DFT results

r²SCAN gives hexagonal AlZrHf₂C₂ (P6₃/mmc, No. 194) a volume of 15.5 Å3/atom.

r²SCAN predicts that Ti6Sn2N (I4/mmm) has a volume of 16.0 Å3/atom.

r²SCAN gives AlB2-type zirconium diboride a volume of 10.3 Å3/atom. Measurements on it find a volume of 10.18 Å³/atom (diffraction).

r²SCAN gives cubic NiBe (nickel beryllide) (Pm-3m, No. 221) a volume of 8.7 Å3/atom.